First-principles data

Be2 Cl6 Ra1 in C2
functional: r2SCAN+rVV10
average volume per atom: 23.0 Å3/atom

H1 Np1 S1 in P-6m2
functional: DFT (r2SCAN)
theoretical smallest valence-to-conduction band separation at the same k-point: 0.12 eV

Be2SiC2 in P42/nmc
functional: DFT-PBEsol
PBEsol orientation-averaged coefficient of linear thermal expansion α at room temperature in the full quasiharmonic approximation: 6.7 10⁻⁶/K
degree of compensation of positive thermal expansion by NTE modes at room temperature, calculated with PBEsol: 0.0 %

ZrS3 in P21/m
functional: DFT (r2SCAN)
remark: without LO-TO splitting
maximum zone-center phonon frequency (no LO-TO splitting): 541 cm-1
experiment: highest zone-centre phonon 527 cm⁻¹ (monoclinic ZrS3 type, Raman spectroscopy)